We ran DFT (LDA) on Al$_3$InN$_4$ in Pmmm, orthorhombic and found that its volume is 9.2 Å³ per atom.
We ran GFN1-xTB (tight binding) on ZrGeSi$_4$N$_8$ in C2/m, monoclinic and found that its volume is 9.6 Å³ per atom.
We ran GFN1-xTB (tight binding) on Al2PAs in Cm and found that its volume is 21.5 Å³ per atom.
When α-elemental tin is calculated with DFT-PBEsol, the volume is 37.0 Å³ per atom. Experimentally, it has a volume of 34.19 Å³/atom (diffraction).
When TiOBr (titanium(III) oxybromide) in Pmmn, orthorhombic is calculated with r2SCAN+rVV10, the volume is 17.9 Å³ per atom. In the lab, TiOBr (Pmmn) shows a volume of 18.77 Å³/atom (diffraction).
We ran DFT-PBE on In2AlP2As in P3m1 and found that its volume is 25.4 Å³ per atom.
When antifluorite dimagnesium germanide is calculated with DFT-PBE, the volume is 22.0 Å³ per atom.
We ran PBE+D3 on In$_2$AlGaS$_6$ in R3, rhombohedral and found that its volume is 20.0 Å³ per atom.
We ran PET-MAD-S 1.6+D3(BJ) (machine-learned potential) on monoclinic calcium acetylide-II and found that its volume is 16.1 Å³ per atom. In experiments on CaC2 (P-1), the volume is 16.32 Å³/atom (diffraction).
We ran DFT (LDA) on GeSb$_2$S$_2$Te$_2$ in R3m, rhombohedral and found that its volume is 25.8 Å³ per atom.
When L12 Ni3Fe in Pm-3m is calculated with MACE-MPA-0 (machine-learned potential), the volume is 11.2 Å³ per atom. As measured, it has a volume of 11.14 Å³/atom (diffraction).
We ran DFT-PBE on SrSn$_4$ in Cmcm, orthorhombic and found that its volume is 30.1 Å³ per atom. In the lab, SrSn4 (Cmcm) shows a volume of 28.32 Å³/atom (293 K, diffraction).
When AlBN2 in P-6m2 is calculated with DFT (LDA), the volume is 10.9 Å³ per atom.
We ran PET-MAD-S 1.6 (machine-learned potential) on SnSi5 in P3m1 and found that its volume is 22.4 Å³ per atom.
When La$_2$Ag$_4$MgIn in P4/mmm, tetragonal is calculated with DFT-r2SCAN, the volume is 23.5 Å³ per atom.
When Ni2SiGe in Pmc21 is calculated with DFT-PBEsol, the volume is 12.5 Å³ per atom.
We ran DFT-PBEsol on ilmenite nickel titanium oxide (remark: not the ground state) and found that its volume is 9.8 Å³ per atom. In experiments on it, the volume is 10.08 Å³/atom (diffraction).
When Pd2Zn in Pnma is calculated with DFT-PBE, the volume is 14.8 Å³ per atom.
We ran GFN1-xTB (tight binding) on SiSn in Fm$\bar{3}$m, cubic and found that its volume is 19.6 Å³ per atom.
We ran r2SCAN+D3(BJ) on Sb2Se2Te in R3m and found that its volume is 28.8 Å³ per atom. Experimentally, it has a volume of 28.79 Å³/atom (diffraction).
We ran PBE+D3(BJ) on Ga$_2$TeSe in R3m, rhombohedral and found that its volume is 27.2 Å³ per atom.
When MoP in P-6m2 is calculated with r2SCAN+SOC, the volume is 14.4 Å³ per atom. When it is measured, the volume is 14.35 Å³/atom (diffraction).
When SnGeSi$_8$C$_{10}$ in Pm, monoclinic is calculated with DFT-PBEsol, the volume is 11.1 Å³ per atom.
We ran DFT-PBEsol on CrB-type CaSi in Cmcm and found that its volume is 23.1 Å³ per atom. When CaSi (Cmcm) is measured, the volume is 24.22 Å³/atom (diffraction).
When LuB$_6$ (lutetium hexaboride) in Pm$\bar{3}$m, cubic is calculated with DFT-r2SCAN, the volume is 9.6 Å³ per atom.
When HfZrO4 in I-4m2 is calculated with MACE-MPA-0 (machine-learned potential), the volume is 14.6 Å³ per atom.
We ran MACE-MPA-0 (machine-learned potential) on HfSi$_4$C$_5$ in Imm2, orthorhombic and found that its volume is 11.5 Å³ per atom.
When Mn$_3$Sn in P6$_3$/mmc, hexagonal is calculated with DFT-PBEsol, the volume is 13.3 Å³ per atom.
When BaPbTi2O6 in Pmm2 is calculated with SCAN (remark: doubtful: it relaxed to a cell whose proportions differ from the given one's by over 8%), the volume is 12.8 Å³ per atom.
We ran DFT-PBE on ZrWGe2Si2 in Amm2 and found that its volume is 15.9 Å³ per atom.
We ran SevenNet-l3i5 (machine-learned potential) on Sc$_2$InAl$_2$N$_5$ in C2/m, monoclinic and found that its volume is 10.6 Å³ per atom.
When BiTaO$_4$ (bismuth orthotantalate) in I4$_1$/amd, tetragonal is calculated with DFT-PBE, the volume is 16.2 Å³ per atom. As measured, BiTaO4 (Pnna) has a volume of 13.72 Å³/atom (diffraction).